formula & symmetry & case & experiment & functional & remark & result \\
\hline
Gd3RbTl2S6 & #12 & - & - & PBEsol & - & mean distance from Tl to its 6 nearest neighbours 3.211 Å; mean distance from Rb to its 6 nearest neighbours 3.232 Å \\
Zr4CN3 & #65 & - & - & r2SCAN & - & electron-phonon coupling constant λ 0.577; electrons' mean free path at 300 K 6.660 nm \\
FeNbVO6 & #1 & - & - & PBEsol & - & density of states within about 0.2 eV of the Fermi level 0.429 states/eV per atom; spin polarisation near the Fermi level -99.95 %; largest spin moment on one atom 3.359 μB \\
RbAg2H2F & #139 & - & - & TM & - & hole mass (harmonic mean over directions) 0.195 m_e \\
Ta5Pd & #65 & - & - & LDA & - & volume 16.7 Å³ per atom \\
Ti3Nb3Ir2 & #155 & - & - & r2SCAN & - & phonon-limited resistivity at 300 K 33.5 μΩ cm \\
MoNb4CN4 & #156 & - & - & MACE-MPA-0 (machine-learned potential) & - & volume 10.9 Å³ per atom \\
YNiHgGe2 & #119 & +2.25% isotropic strain within the (001) plane & - & PBEsol+DMFT & - & calculated band gap 0.00 eV \\
CoAgGaSe2S & #1 & - & - & HSE06 & not the ground state & volume 23.1 Å³ per atom \\
TiWGe & #129 & - & - & mBEEF & - & density of states within about 0.2 eV of the Fermi level 0.643 states/eV per atom \\
Li3Ti3Ir3SnSi2 & #44 & +1.5% isotropic strain within the (100) plane & - & HSE06 & without LO-TO splitting & highest zone-center phonon 492 cm⁻¹ \\
In3GaAlN5 & #160 & -1.5% isotropic strain within the (10-10) plane & - & r2SCAN & - & lowest optical phonon at the zone centre (negative if imaginary) 55.39 cm⁻¹ \\
MgAg2SnTe4 & #121 & - & - & PBEsol & - & volume 32.7 Å³ per atom \\
R-Nb2O5 & - & -2% uniaxial strain parallel to [010] & unstrained Nb2O5 (C2/m): volume = 14.64 Å³/atom (diffraction) & LDA & - & volume 13.9 Å³ per atom \\
TiGa & P4/mmm & - & - & OFR2 & - & formation energy -0.08 eV per atom \\
KRbIn2As2O & #8 & shear strain of +1.5% between the [010] and [100] directions & - & PET-MAD-S 1.6 (machine-learned potential) & - & energy relative to the unstrained cell 0.362 meV/atom; shear stress 0.286 GPa \\